First-principles data

| formula | symmetry | system | functional | remark | result | measured |
|---|---|---|---|---|---|---|
| Cr2 Nb1 W1 | P4/mmm | neutral vacant W site, 32-atom cell, from the pure elements | r2SCAN+rVV10 | doubtful: it includes the strain energy of another functional's geometry | formation energy E_f 5.3 eV | - |
| Na3Ba3As2Bi | - | (10-10) film, about 7 Å thick (on the ordered crystal's own axes) | hybrid DFT (HSE06) | - | ionization potential (IP) 2.4 eV | - |
| Tl5Te2Br | I4/mcm | neutral Te-on-Br antisite, 32-atom cell, from the pure elements | r2SCAN+rVV10+SOC | doubtful: it includes the strain energy of another functional's geometry | formation energy E_f 1.7 eV | - |
| Se1 Sn3 Te2 | P-3m1 | S-for-Se substitution, 1 in 4 | DFT (LDA) | doubtful: it includes the strain energy of another functional's geometry | substitution energy 0.1 eV | - |
| NbRh3 | Pm-3m | (311) surface, 5.8 Å film | DFT (PBEsol) | - | density of states N(E) averaged over approximately EF ± 0.2 eV 1.110 states/eV per atom | - |
| C1 Hf2 | Fd-3m | - | PET-MAD-S 1.6 (machine-learned potential) | - | cell volume per atom 16 A^3/atom | - |
| F6 Fe1 Li1 Ra1(11-20) slab | P312 | 8.0 Å film | DFT (PBEsol) | - | maximum local spin moment 4.016 μ_B | - |
| Br3 Ni1 Rb1 | P63/mmc | neutral vacant Ni site, 30-atom cell | DFT (r2SCAN) | not the ground state | M_tot per cell 8 μ_B; maximum local spin moment 1.488 μ_B | - |
| Be1 S3 Te2 Zn4(11-20) slab | R3m | 3.9 Å film | HSE12s | - | electron affinity 2.7 eV | - |
| Ag1 Cs2 Nb1 Se4 | Fddd | Sn-for-Nb substitution, 1 in 4 | DFT (LDA) | doubtful: it includes the strain energy of another functional's geometry | substitution energy 2.9 eV | - |
| F4 Ge2 O1 | Cc | neutral vacant O site, 28-atom cell | r2SCANh | - | calculated largest gap near EF 4.625 eV; calculated occupied-unoccupied gap 4.625 eV | - |
| Al1 In2 Zr1 | I4/mmm | neutral Al self-interstitial, 36-atom cell, from the pure elements | PET-MAD-S 1.6 (machine-learned potential) | - | formation energy E_f 2.1 eV | - |
| Ti4BiN2S | P-6m2 | (11-20) surface, 8.0 Å film | DFT (r2SCAN) | - | surface energy 1.4 J m⁻² | - |
| InGa4AlSb6 | P2 | neutral Sb vacancy (next to 1 Al, 2 Ga and 1 In), 24-atom cell, from the pure elements | DFT (PBEsol) | doubtful: the k-mesh, or the interpolation on it, may be too coarse | formation energy E_f 2.2 eV | - |
| PtS | P42/m | Sn substituting for S, 1 in 16 | hybrid DFT (HSE06) | - | calculated largest gap near EF 0.947 eV; calculated occupied-unoccupied gap 0.947 eV | undoped PtS (P42/mmc): optical gap = 1.4 eV (at an unstated temperature, by diffuse reflectance) |
| Cd2 Mg1 S2 Te1 | P3m1 | As-for-S substitution (next to 1 Cd and 3 Mg), 1 in 18 | DFT (r2SCAN) | doubtful | substitution energy 2.3 eV | - |
| C1 Fe1 P1 Ru1 Sc1 | Cmc21 | - | DFT (PBEsol) | - | cell volume per atom 12 A^3/atom | - |
| As1 In6 Sb5 | C2 | neutral vacant Sb site (site 3 of 5), 36-atom cell | N12 | - | calculated occupied-unoccupied gap 0.000 eV | - |
| Ta2NbCN2 | P3m1 | (11-20) surface, 7.4 Å film | DFT (r2SCAN) | - | average distance from each atom to its closest neighbor 2.125 Å; film thickness t from the outermost nuclear positions 5.794 Å; shortest interatomic distance 2.001 Å | - |
| As1 Cu1 O2 | - | neutral vacant Cu site in a sheet, 32-atom cell | DFT (LDA) | - | calculated largest gap near EF 2.231 eV; calculated occupied-unoccupied gap 0.000 eV | - |
| Ag2 Sc1 Zn1(110) slab | P4mm | 11.7 Å film | N12 | - | density of states N(E) averaged over approximately EF ± 0.2 eV 0.666 states/eV per atom | - |
| chalcopyrite-type CuPN2 | - | vanadium-for-P substitution, 1 in 10 | MACE-MPA-0 (machine-learned potential) | - | substitution energy -0.8 eV | - |
| Ba2MgTeO6 | Fm-3m | - | rev-vdW-DF2 | - | calculated largest gap near EF 2.067 eV; calculated occupied-unoccupied gap 2.067 eV | - |
| orthorhombic perovskite NaCoF3(100) slab | - | 8.4 Å film | hybrid DFT (HSE06) | not the ground state | ionization potential (IP) 7.0 eV | - |
| PbFCl-type GdOCl | - | - | PBEsol+D3(BJ)+U | - | magnetic moment 2.3 μB/atom | - |
| RhAsS | Pca21 | (010) surface, 17.3 Å film | DFT (PBEsol) | - | ionization potential (IP) 4.9 eV | - |
| Mg2FeO4 | I41/amd | neutral N interstitial, 28-atom cell | DFT (LDA) | - | density of states N(E) averaged over approximately EF ± 0.4 eV 0.292 states/eV per atom; spin polarization ratio near the Fermi energy 27.33 %; M_tot per cell 18.51 μ_B; maximum local spin moment 3.882 μ_B | - |
| Al1 Co3 | I4/mmm | - | hybrid DFT (HSE06) | doubtful | cell volume per atom 12 A^3/atom | - |
| ZrIr2Zn | Fm-3m | Ru substituting for Ir, 1 in 16 | r2SCAN+SOC | - | substitution energy 0.3 eV | - |
| La1 Sc2 Y2 | - | thin film exposing the (101) face, about 12 Å thick (on the ordered crystal's own axes), with Hf for the outermost Sc | BEEF-vdW | - | work function Φ 3.2 eV | - |
| Ge1 Te2 Y3(010) slab | C2/m | 19.0 Å film | DFT (PBEsol) | - | work function Φ 3.5 eV | - |
| Cr3 W1 Zr2 | R-3m | - | PET-OMat-S (machine-learned potential) | - | cell volume per atom 16 A^3/atom | - |